Benchmark for Eu4As2O (I4/mmm)

Volume
- calculated, HSE12s: 26.97 Å³/atom
- calculated, HSE06: 26.65 Å³/atom
- calculated, r2SCAN+rVV10: 25.09 Å³/atom
- calculated, SevenNet-0 (machine-learned potential): 25.94 Å³/atom
- calculated, PBEsol: 24.19 Å³/atom
- calculated, r2SCAN: 25.54 Å³/atom
- measured: 26.57 Å³/atom (diffraction)

Lattice constant a
- calculated, PBEsol: 4.653 Å
- measured: 4.792 Å

Lattice constant c
- calculated, PBEsol: 15.64 Å
- measured: 16.193 Å (diffraction)